Computed values

We ran HSE06 on a chlorine dopant on a fluorine site (site 3 of 5) in monoclinic SrTaF7 (P21/m) (on 1 of 28 sublattice sites) and found that its calculated widest gap near the Fermi level is 6.031 eV and its calculated gap between filled and empty levels is 6.031 eV.

We ran optB88-vdW on a tin dopant on an antimony site in monoclinic In2AlP2Sb (Cm) (on 1 of 5 sublattice sites) (remark: doubtful) and found that its calculated widest gap near the Fermi level is 0.271 eV.

We ran HSE06 on rhombohedral CsNaTlBi (R3m) and found that its calculated widest gap near the Fermi level is 0.846 eV and its calculated gap between filled and empty levels is 0.846 eV.

We ran LDA on a bromine dopant on a fluorine site (next to 1 Ga) in orthorhombic MgAg2GaF7 (Imma) (on 1 of 28 sublattice sites) and found that its calculated widest gap near the Fermi level is 1.257 eV and its calculated gap between filled and empty levels is 1.257 eV.

We ran LDA on a neutral nitrogen vacancy defect (next to 2 Ge and 2 Si) in rhombohedral HfGe3Si2N8 (R3m) (28 atoms/cell) and found that its calculated widest gap near the Fermi level is 0.257 eV and its calculated gap between filled and empty levels is 0.000 eV.

When Al4N3P (Cmc21) is calculated with optB86b-vdW, the calculated widest gap near the Fermi level is 1.851 eV and the calculated gap between filled and empty levels is 1.851 eV.

When a neutral selenium vacancy defect (site 3 of 5) in monoclinic ordered ZnS0.125Se0.875 (Cm) (32 atoms/cell) is calculated with PBEsol (remark: doubtful: it relaxed to a cell whose proportions differ from the given one's by over 8%), the calculated widest gap near the Fermi level is 1.549 eV and the calculated gap between filled and empty levels is 1.549 eV.

We ran SCAN+rVV10 on a neutral scandium antisite on the yttrium site in trigonal YSc2Al3N6 (P-3m1) (48 atoms/cell) and found that its calculated widest gap near the Fermi level is 0.430 eV and its calculated gap between filled and empty levels is 0.430 eV.

We ran HSE06 on Cd7Se2Te5 (R3m) and found that its calculated widest gap near the Fermi level is 1.104 eV and its calculated gap between filled and empty levels is 1.104 eV. In experiments on Cd7Se2Te5 (alloy, F-43m), the band gap is 1.39 eV (film, 295 K, band-edge).

When a neutral gallium antisite on the aluminum site (next to 2 As and 2 P) in tetragonal GaAl4P2As3 (I-4m2) (50 atoms/cell) is calculated with M06-SX, the calculated widest gap near the Fermi level is 2.342 eV and the calculated gap between filled and empty levels is 2.342 eV.

We ran HSE06 on a chlorine dopant on an oxygen site (site 4 of 8) in monoclinic Mg3Cd2Zn3O8 (Cm) (on 1 of 16 sublattice sites) and found that its calculated widest gap near the Fermi level is 1.655 eV and its calculated gap between filled and empty levels is 0.000 eV.

We ran DD-RSH-CAM on orthorhombic Cu2ZnGeS2Se2 (Fmm2) and found that its calculated widest gap near the Fermi level is 1.417 eV and its calculated gap between filled and empty levels is 1.417 eV. Experimentally, Cu2ZnGeS2Se2 (alloy, I-4) has a band gap of 1.69 eV (film, external quantum efficiency edge).

When a neutral strontium vacancy defect in trigonal SrH2S2 (P-3m1) (45 atoms/cell) is calculated with r²SCANh, the calculated widest gap near the Fermi level is 4.013 eV and the net spin moment of the cell is 2 μB.

We ran optB86b-vdW on Hg substituting for Al (site 2 of 2) in Ga2AlN3 (Pm) (1 in 8) and found that its calculated widest gap near the Fermi level is 1.936 eV and its calculated gap between filled and empty levels is 0.000 eV. In the lab, Ga2AlN3 (alloy, P63mc) shows a band gap of 4.09 eV (film, photoluminescence peak).

When monoclinic ScSb3S6 (P21/m) is calculated with HSE06+D3(BJ), the calculated widest gap near the Fermi level is 1.391 eV and the calculated gap between filled and empty levels is 1.391 eV.

We ran PBE0-1/3 on a tungsten dopant on a zinc site in monoclinic zinc molybdenum oxide (P2/c) (on 1 of 4 sublattice sites) (remark: doubtful) and found that its calculated widest gap near the Fermi level is 2.160 eV. Experiment gives undoped ZnMoO4 (wolframite, P2/c) a band gap of 3.22 eV.

When a chlorine dopant on a sulfur site in tetragonal Al2CS (I-42d) (on 1 of 10 sublattice sites) is calculated with HSE06, the calculated widest gap near the Fermi level is 2.502 eV and the calculated gap between filled and empty levels is 0.000 eV.

When a neutral Se vacancy in BaYAgS2Se (Cmcm) (36-atom cell) is calculated with HSE06, the calculated widest gap near the Fermi level is 1.755 eV and the calculated gap between filled and empty levels is 1.755 eV.

We ran r²SCAN+rVV10 on a neutral Sc vacancy in Sc2C3N6 (C2/m) (33-atom cell) and found that its calculated widest gap near the Fermi level is 1.696 eV and its calculated gap between filled and empty levels is 0.000 eV.

When RbMgIrCl6 (P312) is calculated with B1WC, the calculated widest gap near the Fermi level is 3.696 eV and the calculated gap between filled and empty levels is 3.696 eV.

We ran DD-RSH-CAM on rhombohedral Ba2TlNbO6 (R-3) and found that its calculated widest gap near the Fermi level is 4.588 eV and its calculated gap between filled and empty levels is 4.588 eV.

When KBa2O6I (R-3) is calculated with r²SCAN, the calculated widest gap near the Fermi level is 3.710 eV and the calculated gap between filled and empty levels is 3.710 eV.

When a neutral Rb vacancy in RbLiCl2 (Cmcm) (48-atom cell) is calculated with HSE06, the calculated widest gap near the Fermi level is 6.409 eV and the largest spin moment on one atom is 0.137 μB.

We ran r²SCANh on Zn3S2Te (Cc) and found that its calculated widest gap near the Fermi level is 2.657 eV and its calculated gap between filled and empty levels is 2.657 eV.